First-principles data

- Ga$_3$Ir in P4$_2$/mnm, compare: mixture: DFT (LDA) volume in LDA 16.96 Å³ per atom, formation energy in LDA -0.344 eV per atom; vs measured: formation enthalpy -165 kJ/mol (298 K, direct synthesis calorimetry)
- GaCoY in Pnma, compare: mixture: DFT (LDA) volume in LDA 16.48 Å³ per atom, formation energy in LDA -0.568 eV per atom, largest moment on an atom in LDA 0.00 μB
- Th2GeN2 in I4/mmm, compare: mixture: DFT (LDA) volume in LDA 20.17 Å³ per atom, formation energy in LDA -1.424 eV per atom, largest moment on an atom in LDA 0.00 μB
- AuNb in Cmme, compare: elements: DFT (LDA) volume in LDA 16.77 Å³ per atom, formation energy in LDA -0.150 eV per atom
- Zr$_2$Ge in I4/mcm, compare: mixture: DFT (LDA) volume in LDA 18.96 Å³ per atom, formation energy in LDA -0.807 eV per atom
- schreibersite (Fe$_3$P), compare: elements: DFT (LDA) volume in LDA 10.25 Å³ per atom, formation energy in LDA -0.366 eV per atom, largest moment on an atom in LDA 1.79 μB; vs measured: formation enthalpy -40 kcal/mol (298 K)
- Rh$_4$YCe in F$\bar{4}$3m, compare: mixture: DFT (LDA) volume in LDA 16.87 Å³ per atom, formation energy in LDA -0.686 eV per atom
- Al$_3$Ag$_2$Ba in P6/mmm, compare: elements: DFT (LDA) volume in LDA 20.25 Å³ per atom, formation energy in LDA -0.301 eV per atom